Computed values

DFT-PBEsol predicts that the (11-20) surface of RbNaPb2As2 (P3m1) (4.3 Å film) has an ionization energy of 2.93 eV. DFT (r2SCAN) gives trigonal dititanium carbide (Ti$_{2}$C) (#164) a formation enthalpy of -0.75 eV per atom. DFT (r2SCAN) gives the (110) face of cubic CsH$_{6}$KSi (#216) (11.4 Å thick film) an ionization energy of 4.45 eV. DFT-PBEsol gives the (10-11) surface of MnFe6Ge6 (P6/mmm) (7.5 Å film) a vacuum work function of 4.71 eV. RS-DDH gives S_{Se}^0 in W2SSeTe2 (P3m1) (24-atom supercell) a calculated width of the largest electronic gap close to E$_{F}$ of 0.829 eV and a calculated occupied-unoccupied gap of 0.829 eV. r2SCAN+SOC gives the (10-10) surface of Sc2ZrN3 (P-3m1) (11.0 Å film) (remark: doubtful: it includes the strain energy of another functional's geometry) a surface formation energy of 2.84 J/m^2. MACE-MPA-0+D3(BJ) (machine-learned potential) gives HfSnPtS2Se4 (Cm) a formation enthalpy of -0.74 eV per atom. DFT (r2SCAN) gives rhombohedral GeMoO$_{2}$ (#166) a volume per atom of 11.8 Å³ per atom. DFT (r2SCAN) gives Ga$_\text{Mg}$ in magnesium oxide (MgO) (1 of 16 replaced) a substitution energy of 5.19 eV. vdW-DF gives the (001) face of tetragonal AlPd$_{8}$ (#139) (3.9 Å thick film) (remark: doubtful: it includes the strain energy of another functional's geometry) a surface formation energy of 1.38 J/m^2. DFT (r2SCAN) gives Al$_\text{Mg}$ (q = 0) in trigonal AlMg$_{3}$Y$_{3}$Zn$_{2}$ (#157) (27-site supercell) an average outward relaxation of the first-neighbor shell around the defect of -0.030 Å and a maximum atomic displacement in the host lattice of 0.113 Å. DFT-PBEsol predicts that Vac$_\text{F}$ (q = 0) in monoclinic ClF$_{2}$GeK (#11) (40-site supercell) has a total spin magnetic moment of the cell of 1 Bohr magnetons and a largest local magnetic moment (spin contribution) of 0.113 Bohr magnetons. DFT (r2SCAN) gives the (100) face of tetragonal CoMo$_{2}$Ni (#139) (5.5 Å thick film) a surface formation energy of 2.99 J/m^2. hybrid DFT (HSE06) gives Se$_\text{Br}$ in a sheet of BrI$_{2}$La (1 of 8 replaced) an ionization energy of 6.88 eV. DFT-PBEsol gives hexagonal AlBIr$_{3}$Y (#194) (remark: doubtful: the cell and its end members may not have kept one structure) a mixing energy relative to YIr$_{3}$B$_{2}$ and YIr$_{3}$Al$_{2}$ in the P6/mmm structure of 194.0 meV/atom. DFT-PBEsol predicts that tetragonal ErMn$_{2}$Si$_{2}$ (#139) has a DOS within ~0.2 eV of E$_{F}$ of 1.869 states/eV per atom, a spin polarization near E$_{F}$ of -72.67 % and a largest local magnetic moment (spin contribution) of 2.568 Bohr magnetons. In the lab, it shows an ordered moment of 8.9 μB (for Er, 1.8 K, neutron powder diffraction). r2SCAN+rVV10 predicts that the (11$\bar{2}$0) face of rhombohedral CoCu (#166) (7.4 Å thick film) has a net magnetization of 0.94 μB/atom. DFT (r2SCAN) gives VIrCo (P63/mmc) a DOS within ~0.4 eV of E$_{F}$ of 0.694 states/eV per atom. hybrid DFT (HSE06) gives the (110) face of monoclinic As$_{5}$LaY$_{4}$ (#12) (7.8 Å thick film) (remark: doubtful: this k-mesh is coarse for a metal) an ionization energy of 4.29 eV. DFT (r2SCAN) predicts that P$_\text{Se}$ in Th3P4-type La$_{3}$Se$_{4}$ (with 12.5% phosphorus) has a unit-cell parameter a of 9.087 Å, an average distance from the impurity site to the 9 nearest atoms of 3.194 Å and a ΔV$_{atom}$/V$_{atom}$ of -0.583 %. HISS gives Rb$_\text{i}$ (q = 0) in cubic Cl$_{6}$Rb$_{2}$Se (#225) (36-site supercell) a calculated occupied-unoccupied gap of 1.926 eV, a total spin magnetic moment of the cell of 1 Bohr magnetons and a largest local magnetic moment (spin contribution) of 0.464 Bohr magnetons. rev-vdW-DF2 predicts that the (100) face of tetragonal Pb$_{2}$Pt (#140) (13.9 Å thick film) (remark: doubtful: it includes the strain energy of another functional's geometry) has a surface formation energy of 0.60 J/m^2. DFT-PBEsol gives monoclinic Ba$_{4}$MgSi$_{4}$Sr$_{3}$ (#6) a shear sound speed (polycrystalline) of 2.055 km/s and a Debye temperature from elastic constants of 213.1 K. SevenNet-l3i5 (machine-learned potential) predicts that BaPtBi3 (Pmn21) (remark: without LO-TO splitting) has a highest-frequency Γ mode without LO–TO splitting of 121 cm^-1.